Computed values

compound & space group & case & experiment & functional & average volume per atom [Å^3/atom] \\
\hline
ordered Mg0.5Cd0.5S & P4/mmm, No. 123 & - & - & LDA & 18.2 \\
MgAu4As2 & P42/mnm & - & - & MACE-MPA-0 (machine-learned potential) & 20.8 \\
AgH2OCl & Pmma, No. 51 & -2% biaxial strain parallel to (001) & - & r²SCAN & 13.7 \\
ordered Zr1.5Ti0.5CSn & P3m1, No. 156 & [11-20] axis strained uniaxially by +1.2% & - & PET-OMAD-S (machine-learned potential) & 16.9 \\
monoclinic niobium ditelluride & C2/m, No. 12 & -1.5% biaxial strain parallel to (100) & unstrained NbTe2 (C2/m): volume 26.20 Å³/atom (diffraction) & PET-OMat-S (machine-learned potential) & 26.8 \\
niobium nickel germanide NbNi3Ge2 & P6_3/mmc, No. 194 & - & - & GGA-PBEsol & 12.7 \\
intermetallic Cu3Sn & P6_3/mmc, No. 194 & +2.4% biaxial strain parallel to (11-20) & unstrained Cu3Sn (Cmcm): volume 14.29 Å³/atom (293 K, diffraction) & PET-MAD-S 1.6 (machine-learned potential) & 14.4 \\
potassium magnesium fluoride K3Mg2F7 & I4/mmm, No. 139 & -1% biaxial strain parallel to (001) & - & r²SCAN & 13.6 \\
COS & R3m & at 1.5 GPa & - & HSE06+D3 & 19.1 \\
lithium tetrachlorogallate (LiGaCl4) & I-4, No. 82 & - & - & SevenNet-l3i5 (machine-learned potential) & 31.2 \\
CaAu3Ni2 & P6/mmm & - & - & r2SCAN+rVV10 & 17.5 \\
In5N2Sb3 & Imm2, No. 44 & - & - & r²SCAN & 23.6 \\
intermetallic WCo2 & C2/m, No. 12 & - & - & MS1 & 11.8 \\
zinc telluride (ZnTe) & P6_422, No. 181 & -3.6% biaxial strain parallel to (11-20) & unstrained ZnTe (F-43m): volume 28.22 Å³/atom (diffraction) & WC & 24.8 \\
strontium silver germanide SrAgGe3 & I4mm, No. 107 & - & - & r²SCAN & 22.0 \\
tungsten thiotetrachloride (WSCl4) & P-1, No. 2 & - & volume 26.27 Å³/atom (diffraction) & rev-vdW-DF2 & 25.2 \\
CH4N2Se & Pmc21 & - & - & HSE06+D3 & 12.0 \\
magnesium mercury selenide Mg2HgSe3 & C2/m, No. 12 & - & - & GGA-PBEsol & 21.4 \\
intermetallic RuAl2 & I4/mmm, No. 139 & - & - & HSE & 13.6 \\
lead aluminum tin oxide PbAl2SnO6 & Amm2, No. 38 & - & - & SevenNet-l3i5 (machine-learned potential) & 11.7 \\
intermetallic NbRu5Al4 & P4/mmm, No. 123 & - & - & GGA-PBEsol & 13.7 \\
Nb3Au & Pm-3n & +0.75% uniaxial strain along [001] & unstrained Nb3Au (Pm-3n): volume 17.66 Å³/atom (diffraction) & GGA-PBEsol & 17.3 \\
BaMoS4 & I41/a & +0.8% biaxial strain in the (001) plane & - & PET-OMat-S (machine-learned potential) & 29.3 \\
lead cadmium tin selenide PbCdSn2Se4 & P2/m, No. 10 & - & - & r²SCAN & 26.8 \\